Calculated properties

- Ti₃GaC₂ MAX phase: LDA E_form -0.90 eV atom⁻¹
- Sr3Pd4As4 (space group Pmmm), (102) surface: r2SCAN electron work function 3.61 eV
- Sr₂₄Ge₇SiO₄₀ (space group #44): r2SCANh E_form -2.83 eV atom⁻¹
- LiZnN (lithium zinc nitride) (space group #216): r2SCANh calculated smallest direct band-gap energy Eg,dir 1.78 eV, calculated density 5.02 g/cm^3, decomposition energy (negative if stable) -102 meV per atom; vs observed: band gap = 1.91 eV (at an unstated temperature), density = 4.61 g/cm³ (antifluorite type)
- ZrGe (zirconium monogermanide) (space group #198), (100) surface: r2SCAN E_surf 0.64 J m-2
- ReGa₂ (space group #70): r2SCAN calculated density 12.44 g/cm^3, decomposition energy (negative if stable) 108 meV per atom, cohesive energy 4.37 eV atom⁻¹, DOS at the Fermi level 0.60 per eV per atom
- UIrAl (space group #189): r2SCAN+rVV10 volume 18.7 Å3/atom
- Hf5NiAl3 (space group P63/mcm): r2SCAN calculated density 10.11 g/cm^3, decomposition energy (negative if stable) 138 meV per atom, cohesive energy 5.58 eV atom⁻¹, DOS at the Fermi level 0.86 per eV per atom
- NaBa₁₇Cr₁₂S₃₆ (111̄) surface (space group #5): r2SCAN E_surf 0.61 J m-2
- stannite Cu₂BeSnS₄: r2SCAN shear modulus 37 GPa, elastic modulus 97 GPa
- SrAg₂In (space group #62): r2SCAN compression modulus 51 GPa
- SrMg₂N₂ (space group #164): G0W0@r2SCAN (with r2SCAN's spin-orbit coupling added) smallest direct bandgap in single-shot GW (G₀W₀) with spin–orbit effects 3.35 eV, calculated difference between the direct and fundamental band gaps (G0W0+SOC) 0.00 eV
- Sr₂₄Ca₇SnO₃₂ (space group #160): PBE0 volume 16.5 Å3/atom
- InGa2AlO6 (space group P21/m): r2SCAN εs 10.4
- double perovskite Sr₂ZnUO₆: PBEsol calculated electronic band gap 1.79 eV
- GaAl₇P₈ (space group #216): HSE06 calculated band gap with SOC 2.25 eV
- zinc-blende magnesium telluride: HSE06 calculated smallest direct band-gap energy Eg,dir 3.28 eV, calculated band gap with SOC 2.99 eV, calculated density 3.73 g/cm^3, decomposition energy (negative if stable) -505 meV per atom; vs observed: band gap = 3.5 eV (quoted in the Experimental column of Table 1), band gap = 3.4 eV (zincblende, direct, low temperature); MgTe (hexagonal, P63mc): density = 3.86 g/cm³
- CuGaSnSe₄ (space group #82), neutral Se vacancy (V_Se), Se-rich limit: r2SCAN defect formation enthalpy ΔHf 1.88 eV
- Gd₂HgS₄ (211) surface (space group #122): r2SCAN E_surf 0.59 J m-2
- Nb3Te (space group Pm-3n), (110) surface: r2SCAN adsorption energy of the undissociated CH₄ molecule with the r²SCAN meta-GGA -0.23 eV
- Sc₄ZrN₅ (112) surface (space group #139): r2SCAN E_surf 1.79 J m-2
- schmitterite (uranyl tellurite), (100) surface: HSE06, as a correction to r2SCAN+rVV10 (remark: the crystal distorts in a learned potential) ionisation energy calculated with HSE06 7.13 eV, hybrid-functional (HSE06) electron affinity at the most stable facet 3.15 eV
- Na₂Ga₂GeS₆ (011) surface (space group #43): r2SCAN E_surf 0.43 J m-2
- Ba3Bi2RuO9 (space group P-1), bands: r2scan, kelvin: 600: r2SCAN+DMFT on the frontier bands at 600 K, paramagnetic band gap in the paramagnetic state (frontier-band DMFT) 2.2 eV, screened local moment along a single axis in paramagnetic frontier-band DMFT 3 Bohr magnetons